Task: estimate the HSE06 result for Mg4SSe3 (space group Pm-3m) (at 12 GPa).
Answer: calculated energy gap 3.06 eV

Q: What does r2SCAN give for TiSiC2 (space group R3m) (+0.5% uniaxial strain along [0001])?
A: The calculated energy gap is 1.53 eV.

Q: What does HSE06 give for CrWCl₄F₂ (space group #2) (remark: doubtful)?
A: The calculated energy gap is 0.83 eV.

Task: estimate the LDA result for TeSbI (space group #11).
Answer: calculated energy gap 0.82 eV
In the lab, TeSbI (phase not stated) shows an optical gap of 1.28 eV (in the basal plane, light polarised E perpendicular to c).

Task: estimate the GW (G₀W₀@r2SCAN) result for MgZn₃S₂Se₂ (space group #160) (-0.5% uniaxial strain along [0001]).
Answer: calculated energy gap 2.95 eV

Q: What does DD-r2SCANH give for Rb₂Li₂SeTe (space group #99)?
A: The calculated energy gap is 4.06 eV.

Task: estimate the PBEsol+SOC result for NbIrAgPt (space group #47).
Answer: calculated energy gap 0.00 eV

Q: What does HSE06 give for HfZrW₂Ge₂ (space group #107)?
A: The calculated energy gap is 0.00 eV.

Q: What does DD-PBE0 give for KNa₂POS₃ (space group #8)?
A: The calculated energy gap is 5.43 eV.

Task: estimate the HSE06 result for LaY₃O₈ (space group #8).
Answer: calculated energy gap 4.48 eV

Q: What does SCAN0 give for wurtzite mercury selenide (space group #186)?
A: The calculated energy gap is 0.51 eV.
In experiments on HgSe (F-43m), the band gap is 0.0 eV (zero-gap material).

Task: estimate the HSE12s result for LuScZnIn (space group #139).
Answer: calculated energy gap 0.00 eV

Q: What does RS-DDH give for rock-salt BaTe (space group Fm-3m) (-1.5% biaxial strain in the (001) plane)?
A: The calculated energy gap is 2.48 eV.

Task: estimate the HSE06 result for HfTaNi₄Si₄ (space group #65) (at 15 GPa).
Answer: calculated energy gap 0.00 eV

Task: estimate the PBEsol+DMFT result for TaRh₂Al (space group #123).
Answer: calculated energy gap 0.00 eV

Q: What does r2SCAN give for Li₂CdSiSe₄ (space group #82) (-2.4% uniaxial strain along [100], other dimensions held)?
A: The calculated energy gap is 3.02 eV.

Task: estimate the rev-vdW-DF2 result for Mg₂CdHg₄Se₇ (space group #160).
Answer: calculated energy gap 0.00 eV

Task: estimate the PBEsol result for CuCdScS3 (space group Cm) (on the lattice of CuCdGaS3).
Answer: calculated energy gap 1.43 eV

Task: estimate the TM result for ordered Mo₀.₇₅W₀.₂₅S₃ (space group #75).
Answer: calculated energy gap 1.15 eV

Task: estimate the HSE06 result for Hg₅S₃SeTe (space group #160) (on the lattice of Cd5S3SeTe).
Answer: calculated energy gap 0.00 eV

Q: What does PBEsol give for gamma-TiCu (space group #129) (+1.5% biaxial strain in the (110) plane)?
A: The calculated energy gap is 0.00 eV.

Q: What does LDA (VWN) give for ScInAl₂N₄ (space group #115) (+2.4% biaxial strain in the (100) plane)?
A: The calculated energy gap is 1.56 eV.

Q: What does HSE03 give for Rb3YCl6 (space group R-3) (on the lattice of Rb3YBr6)?
A: The calculated energy gap is 5.81 eV.

Task: estimate the B3LYP result for SnSi2 (space group I-4m2) (+2% biaxial strain in the (001) plane).
Answer: calculated energy gap 1.32 eV

Q: What does LDA give for NbIr (space group #63)?
A: The calculated energy gap is 0.00 eV.
When NbIr (phase not stated) is measured, the band gap is 0 eV (a metal, no gap).

Q: What does HSE06 give for Al₄SiC₄ (space group #186) (+3% uniaxial strain along [1-100])?
A: The calculated energy gap is 1.69 eV.
Experiment gives unstrained Al4SiC4 (hexagonal, P63mc) a band gap of 2.4 eV (single crystal, UV-Vis-NIR transmittance).

Task: estimate the HISS result for CdSc₂ZrO (space group #123) (on the lattice of MgSc2ZrO).
Answer: calculated energy gap 0.00 eV

Task: estimate the OFR2 result for Ti₄InMgC₂ (space group #187).
Answer: calculated energy gap 0.00 eV

Task: estimate the HSE06 result for IrSnTe (space group P21/c).
Answer: calculated energy gap 0.49 eV

Task: estimate the GW (G₀W₀@HSE06) result for CaCu₂SiS₄ (space group #121) (remark: doubtful: the k-mesh, or the interpolation on it, may be too coarse).
Answer: calculated energy gap 3.06 eV

Task: estimate the HSE06 result for KAlS₂ (space group #5).
Answer: calculated energy gap 4.38 eV

Task: estimate the DD-r2SCANH result for Ba₂NF (space group #166).
Answer: calculated energy gap 2.47 eV